First-principles data

When Ni2AlO4 in Fd-3m is calculated with r²SCAN (remark: the magnetic order is undecided), the magnetic moment per atom is 0.4 μB/atom. When B1 O4 Sc1 V1 in Pnma, #62 is calculated with r²SCAN, the E$_{f}$ is -3.0 eV atom⁻¹. We ran r²SCAN on Np1 Si2 in I4$_{1}$/amd, #141 (spin polarization neglected) and found that its E$_{f}$ is 0.0 eV atom⁻¹. When Co1 Cs1 O2 in I-42d, #122 is calculated with a study of an altermagnet's splitting in HSE06 (with r2SCAN's k-mesh correction) (remark: from a coarse k-mesh), the mean AM spin splitting at the HSE06 level is 0.019 eV. We ran HSE on Li1 O4 Si1 Y1 in Pnma, #62 and found that its computed bandgap is 6.6 eV. When MnCuGe in P63mc is calculated with r²SCAN, the mean atomic volume is 15 Å³/atom. In the lab, MgMoO4 (C2/m) shows a volume of 13.23 Å³/atom (293 K, diffraction). We ran r²SCAN on wolframite-type MgMoO$_{4}$ and found that its mean atomic volume is 11 Å³/atom. When N1 Zr2 in P-3m1, #164 is calculated with r²SCAN, the largest atomic magnetic moment is 0.08 Bohr magnetons, the magnetization is 0.13 T, the abs(P(E$_{F}$)) is 41 % and the energetic preference for ferromagnetism over the lowest-lying alternative ordering is 4 meV per magnetic atom.